Simulation summary

tetragonal Ba1 F1 Li1 Te1 [#129] by PET-MAD-S 1.6+D3(BJ) (machine-learned potential) -> lowest zone-center optical phonon frequency (negative if imaginary) 73.33 cm^-1
tetragonal Co1 Rh5 [#123], -3% uniaxial strain along [001] by GGA-PBEsol -> volume per atom 12.9 Å³/atom
C2H12F6N6Ti [C2/m], -1.2% biaxial strain in the (001) plane by r2SCAN+D3(BJ) -> volume per atom 9.4 Å³/atom
rhombohedral Ca1 Cr1 F6 [#148] by PET-OMat-S (machine-learned potential) -> volume per atom 16.4 Å³/atom [measured: volume = 14.54 Å³/atom (diffraction)]
orthorhombic Al1 Cu1 Hg2 Te4 [#31] by GGA-PBEsol (remark: doubtful: two programs disagree under PBEsol) -> extinction coefficient κ (λ = 589 nm) 1.421
monoclinic Ag2 Cr2 S6 Sn1 [#12], C2/m order with 33% unlike pairs by MACE-MPA-0 (machine-learned potential) (remark: doubtful: the cells may differ in a second way, such as a distortion that only some of them made, so their differences needn't come from the stated change) -> configurational energy relative to the ordered C2/m structure containing 67% unlike pairs 2.064 meV per atom
tetragonal As3 Be4 Na1 [#123] by HSE06 -> calculated lowest direct bandgap 1.613 eV
ZrTaSnS6 [Cm] by r2SCAN+D3(BJ) -> smallest first-neighbour distance of tin 2.554 Å, maximum first-shell bond length around tin 2.636 Å
trigonal Pt1 S3 Se3 Sn2 [#156], +1% uniaxial strain along [1-100] by HSE06+D3 -> unit cell dimension a 3.712 Å, unit-cell edge length c 17.66 Å, crystallographic density Dx 6.068 g/cc, average nearest-neighbour interatomic distance 2.547 Å, smallest first-neighbour distance of selenium 2.481 Å, maximum first-shell bond length around selenium 2.675 Å
rhombohedral Mg5 S1 Se1 Te3 [#160], +1.2% uniaxial strain along [1-100] by HSE06 -> calculated lowest direct bandgap 2.481 eV, total energy per atom referenced to zero strain 0.563 meV per atom, uniaxial stress σ (positive in tension) 0.522 GPa
rhombohedral Be2 S7 Zn5 [#160], +2% biaxial strain in the (0001) plane by Hartree-Fock -> calculated lowest direct bandgap 10.59 eV
cubic Cr3 Ge1 [#223], -0.5% uniaxial strain along [111] by AM05 -> volume per atom 11.5 Å³/atom
tetragonal P2 Rh3 [#115] by MS0 (remark: doubtful: it includes the strain energy of another functional's geometry) -> formation enthalpy -0.62 eV atom⁻¹
orthorhombic Ag1 Ca1 Sb1 [#62], +1% biaxial strain in the (001) plane by r2SCAN+D4+SOC -> volume per atom 24.9 Å³/atom [measured: unstrained Ag1 Ca1 Sb1 (Pnma): volume = 24.75 Å³/atom (diffraction)]
orthorhombic Ge3 Ti1 [#63] by PET-MAD-S 1.6 (machine-learned potential) -> Hill-averaged shear modulus GH 52.99 GPa, polycrystalline Young's modulus (Hill) 133.9 GPa, VRH Poisson's ratio 0.264, speed of sound (longitudinal, polycrystalline) 5.002 km s⁻¹, polycrystalline shear wave velocity 2.833 km s⁻¹, elastic Debye temperature θD 366.9 K
orthorhombic Mg1 Pb1 S2 [#26] by AM05 -> formation enthalpy -0.87 eV atom⁻¹
orthorhombic C4 Cr1 Ti3 [#65] by r²SCAN -> electronic density of states near the Fermi level (within about 0.2 eV) 0.252 states/eV per atom, spin polarisation in the vicinity of the Fermi level 46.81 %, highest spin moment of any atom 2.021 μ_B
tetragonal Al2 Fe1 Rh1 [#123] by SCAN+rVV10 -> magnetic moment 0.32 μ_B/atom
tetragonal Cd1 Li1 Rb1 Se2 [#119] by LDA -> lowest zone-center optical phonon frequency (negative if imaginary) 58.40 cm^-1
tetragonal Mn2 Pd5 Sb1 [#139] by PBEsol+SOC (remark: not the ground state) -> magnetic moment 1.06 μ_B/atom
CsRbBrI [P4/mmm], -3% uniaxial strain along [100] by optB88-vdW -> total energy per atom referenced to zero strain 1.720 meV per atom, uniaxial stress σ (positive in tension) -0.240 GPa
trigonal Hf1 S1 Se2 Te1 W1 [#156] by r2SCAN+rVV10 -> calculated energy band gap 0.00 eV
tetragonal Ag1 Ca1 F1 Te1 [#129] by AM05 (remark: doubtful) -> orientationally averaged effective hole mass (harmonic average) 0.419 m0
K2NiCl4 [I4/mmm] by AM05 -> electronic density of states near the Fermi level (within about 0.2 eV) 0.271 states/eV per atom, spin polarisation in the vicinity of the Fermi level 15.37 %, highest spin moment of any atom 0.337 μ_B
monoclinic Al7 Co2 Nb2 Ta1 [#8], +1.5% uniaxial strain along [010] by GGA-PBEsol -> volume per atom 14.9 Å³/atom
orthorhombic Mo1 Se8 Ta3 [#44], +1% uniaxial strain along [100] by r2SCAN+D3(BJ) -> calculated energy band gap 0.00 eV
Hg6S3SeTe2 [Cm] by LDA (remark: doubtful: it includes the strain energy of another functional's geometry) -> formation enthalpy -0.17 eV atom⁻¹
hexagonal Al1 Cu6 Sn1 [#187], on the lattice of Cu6InSn by SevenNet-l3i5 (machine-learned potential) -> Hill-averaged shear modulus GH 22.56 GPa, polycrystalline Young's modulus (Hill) 62.12 GPa, C11 105.3 GPa, C12 67.89 GPa, C13 71.48 GPa, C33 129.3 GPa
trigonal Br3 F1 H2 Y2 [#156] by LDA -> calculated lowest direct bandgap 3.574 eV
Y₂Mo₂O₇ pyrochlore, at 15 GPa by TM -> electronic density of states near the Fermi level (within about 0.4 eV) 0.252 states/eV per atom, spin polarisation in the vicinity of the Fermi level 91.44 %, highest spin moment of any atom 1.691 μ_B
rhombohedral Ba1 P2 Ti1 [#166], on the lattice of BaHfP2 by PET-OMat-S (machine-learned potential) -> Hill-averaged shear modulus GH 34.07 GPa, polycrystalline Young's modulus (Hill) 83.75 GPa, C11 89.44 GPa, C12 27.28 GPa, C13 30.99 GPa, C33 109.0 GPa
orthorhombic Mn1 Ni2 Sc2 [#71] by SCAN (remark: not the ground state; doubtful: it includes the strain energy of another functional's geometry) -> formation enthalpy -0.43 eV atom⁻¹